formula & space group & case & method & remark & result & experiment \\
\hline
cristobalite-type boron phosphate & - & +1% equibiaxial strain in (001) & PBEsol & - & mean electron mass 0.58 electron masses & - \\
sphalerite-type cadmium selenide & - & - & PBEsol & - & hole mass (harmonic mean over directions) 0.132 m_e; shear modulus (Hill average) 15.39 GPa; Young's modulus (Hill average) 41.97 GPa; elastic constant C11 62.76 GPa; elastic constant C12 45.27 GPa & CdSe (F-43m): Young's modulus = 53 GPa (film, on GaSb (211)B substrate, nanoindentation); CdSe (P63mc): hole mass = 0.6 m_e, shear modulus = 15.3 GPa \\
Ta$_2$NbN$_3$ & P$\bar{6}$m2 & - & PBEsol & without LO-TO splitting & top optical phonon 629 cm⁻¹ & - \\
MgCaO$_2$ & R$\bar{3}$m & - & PET-OMAD-S (machine-learned potential) & - & lowest optical phonon at the zone centre (negative if imaginary) 208.1 cm⁻¹; mean lattice thermal conductivity at 300 K 15.04 W/(m K); lattice thermal conductivity across the c axis at 300 K 14.63 W/(m K); lattice thermal conductivity along the c axis at 300 K 15.87 W/(m K); mean lattice thermal conductivity at 300 K with a single isotope of each element 15.61 W/(m K) & - \\
rock-salt sodium iodide & - & - & GW (G0W0@PBE) & - & calculated band gap 5.8 eV & band gap = 5.9 eV (at an uncertain temperature) \\
TiCuAl$_2$ & P4/mmm & - & EAM (force field) & doubtful: it relaxed to a cell whose proportions differ from the given one's by over 8% & volume 16 Å³ per atom & - \\
hexagonal close-packed technetium & - & - & PBEsol & - & volume 14 Å³ per atom & volume = 14.30 Å³/atom (diffraction) \\
antifluorite Li2Se & Fm-3m & - & PBEsol & - & highest zone-centre vibration of the computed cell 462.4 cm⁻¹ & - \\
zinc-blende SiGe & - & - & PBE & - & calculated smallest direct gap 1.307 eV & - \\
copper aluminium diselenide & R$\bar{3}$m & - & r2SCAN & - & calculated smallest direct gap 2.136 eV & CuAlSe2 (I-42d): band gap = 2.6 eV \\
zinc-blende ZnO & - & +2.4% [110] uniaxial strain, lateral dimensions fixed & r2SCAN & - & hole mass (harmonic mean over directions) 0.504 m_e; energy relative to the unstrained cell 4.654 meV/atom; uniaxial stress, positive in tension 5.320 GPa & unstrained ZnO (wurtzite, P63mc): hole mass = 0.59 m_e (single value) \\
T2-MgAl2C2 & P-3m1 & -2% uniaxial strain along [11-20] & PET-OMat-S (machine-learned potential) & - & mean lattice thermal conductivity at 300 K 17.57 W/(m K); lattice thermal conductivity across the c axis at 300 K 19.58 W/(m K); lattice thermal conductivity along the c axis at 300 K 13.57 W/(m K); mean lattice thermal conductivity at 300 K with a single isotope of each element 18.08 W/(m K) & - \\